According to Stillinger-Weber (force field), CdHg3Zn4Se8 (space group P3m1) has an average volume per atom of 25.2 A^3/atom. Measurements on Rb2PtS2 (Immm) find a volume of 26.33 Å³/atom (diffraction). At the OFR2 level, Rb2PtS2 (space group Immm) shows an average volume per atom of 25.7 A^3/atom. At the GFN1-xTB (tight binding) level, Ti3C (space group R-3c) shows an average volume per atom of 14.1 A^3/atom. At the GAM level, Co2Al2SnSi (space group Imma) shows an average volume per atom of 14.5 A^3/atom. Experiment gives MgS (Fm-3m) a volume of 17.61 Å³/atom (diffraction). At the PET-OMAD-S (machine-learned potential) level, MgS (space group P63mc) (started as P63mc) shows an average volume per atom of 22.5 A^3/atom. Experiment gives unstrained BaZrO3 (Pm-3m) a volume of 14.73 Å³/atom (diffraction). According to r²SCAN-L, BaZrO3 (space group I4/mcm) (+3% isotropic strain within the (001) plane) has an average volume per atom of 15.5 A^3/atom. At the BEEF-vdW level, LiS8 (space group C2/m) shows an average volume per atom of 22.6 A^3/atom. Experiment gives unstrained TaN (P-62m) a volume of 11.34 Å³/atom (diffraction). At the r²SCAN+D3(BJ)+SOC level, epsilon-TaN (space group P-62m) (+0.8% isotropic strain within the (0001) plane) shows an average volume per atom of 11.4 A^3/atom. At the optB86b-vdW level, TiTaNbRu3 (space group P3m1) shows an average volume per atom of 15.3 A^3/atom. Measurements on Ta2O5 (Pmmm) find a volume of 12.73 Å³/atom (diffraction). At the SevenNet-l3i5+D3(BJ) (machine-learned potential) level, Ta2O5 (space group Pmmn) shows an average volume per atom of 14.0 A^3/atom. At the DFT-PBEsol level, V2MoCr (space group F-43m) (-1.5% isotropic strain within the (001) plane) shows an average volume per atom of 12.8 A^3/atom. According to PET-MAD-S 1.6 (machine-learned potential), ScAlN2 (space group P3m1) has an average volume per atom of 12.4 A^3/atom.